MACE-MPA-0 (machine-learned potential) run on BiScAl₂O₆ (space group I4̄2m, tetragonal) finished: energy of formation = -2.70 eV/atom
MACE-MPA-0 (machine-learned potential) run on Ba2CaTa3O9 (space group P4/mmm) finished: energy of formation = -2.97 eV/atom
PBE+D3(BJ) run on TlGaSSe (space group P6̄m2, hexagonal) finished: energy of formation = -0.35 eV/atom
r2SCAN run on hexagonal PdTe finished: energy of formation = -0.36 eV/atom; vs measured: formation enthalpy = -0.195 eV/atom (298 K)
PBE run on MgCuAsCl (space group I4̄m2, tetragonal) finished: energy of formation = -0.46 eV/atom
PBEsol run on LiAlO2 (space group Pna21) finished: energy of formation = -2.80 eV/atom; vs measured: LiAlO2 (P41212): formation enthalpy = -1190 kJ/mol, or -3.08 eV/atom (298 K, Kubaschewski's thermochemical tables)
PBE run on YSc2N3 (space group P-3m1) finished: energy of formation = -1.81 eV/atom
revTPSS run on TaSbO₅ (space group I4mm, tetragonal) (remark: doubtful: it includes the strain energy of another functional's geometry) finished: energy of formation = -1.84 eV/atom
PBE run on L11 NiCu (space group R3̄m, rhombohedral) (remark: doubtful: it includes the strain energy of another functional's geometry) finished: energy of formation = 0.03 eV/atom
r2SCAN run on Hf₅N₅O₂ (space group C2/m, monoclinic) (remark: doubtful: it includes the strain energy of another functional's geometry) finished: energy of formation = -2.32 eV/atom
PBEsol run on Hf₂ZrNbN₄ (space group Pmm2, orthorhombic) (remark: doubtful: it includes the strain energy of another functional's geometry) finished: energy of formation = -1.78 eV/atom
PBE run on BaSrCuO₃ (space group C2/m, monoclinic), C2/m order with 44% unlike pairs finished: energy of formation = -2.01 eV/atom
PBE run on Ga4Sb3P (space group P-43m) finished: energy of formation = -0.18 eV/atom
PBE+U run on Ba₃CaV₂O₉ (space group P6₃/mmc, hexagonal) finished: energy of formation = -3.01 eV/atom
PBEsol run on YZrNO₂ (space group Pmma, orthorhombic) finished: energy of formation = -2.55 eV/atom
r2SCAN run on Co₃Fe (space group Pm3̄m, cubic) finished: energy of formation = -0.04 eV/atom
PBEsol run on Sn7Si3 (space group Imm2) finished: energy of formation = 0.15 eV/atom
LDA run on Sc₃TiN₄ (space group Pm3̄m, cubic) finished: energy of formation = -2.28 eV/atom
PBEsol run on Mg₄Zn₃O₇ (space group C2/m, monoclinic), C2/m order with 48% unlike pairs finished: energy of formation = -2.21 eV/atom
PBE run on BaCaHfSnO₆ (space group F4̄3m, cubic) (remark: doubtful: it includes the strain energy of another functional's geometry) finished: energy of formation = -2.70 eV/atom
PBEsol run on ThNi₂P₂ (space group P4/nmm, tetragonal) finished: energy of formation = -1.12 eV/atom
vdW-DF-C09 run on Sn2BiNbO6 (space group P4/mmm) (remark: doubtful: it includes the strain energy of another functional's geometry) finished: energy of formation = -1.54 eV/atom
PBEsol run on ScCo₄Al₈ (space group I4/mmm, tetragonal) finished: energy of formation = -0.53 eV/atom
r2SCAN run on Sn2SSe (space group R-3m) finished: energy of formation = -0.41 eV/atom
PBE+D3(BJ) run on ZB InP finished: energy of formation = -0.23 eV/atom; vs measured: formation enthalpy = -88.7 kJ/mol (298 K)
MACE-MPA-0 (machine-learned potential) run on SbNbS₄ (space group I4̄, tetragonal) finished: energy of formation = -0.41 eV/atom
PET-OMAD-S (machine-learned potential) run on In2PN (space group R3m) finished: energy of formation = 0.06 eV/atom
PBEsol run on GaBSb₂ (space group P3m1, trigonal) finished: energy of formation = 0.31 eV/atom
SevenNet-0 (machine-learned potential) run on TiVMoN₃ (space group P3m1, trigonal) finished: energy of formation = -1.01 eV/atom
LDA run on Hg₂SSe (space group R3̄m, rhombohedral) finished: energy of formation = -0.16 eV/atom
PET-OMat-S (machine-learned potential) run on ZrSi (space group Cmmm, orthorhombic) finished: energy of formation = -0.56 eV/atom; vs measured: ZrSi (phase not stated): formation enthalpy = -35.4 kcal/mol (298 K)
r2SCAN run on TaNbC₂ (space group P4/mmm, tetragonal) (remark: doubtful: it includes the strain energy of another functional's geometry) finished: energy of formation = -0.72 eV/atom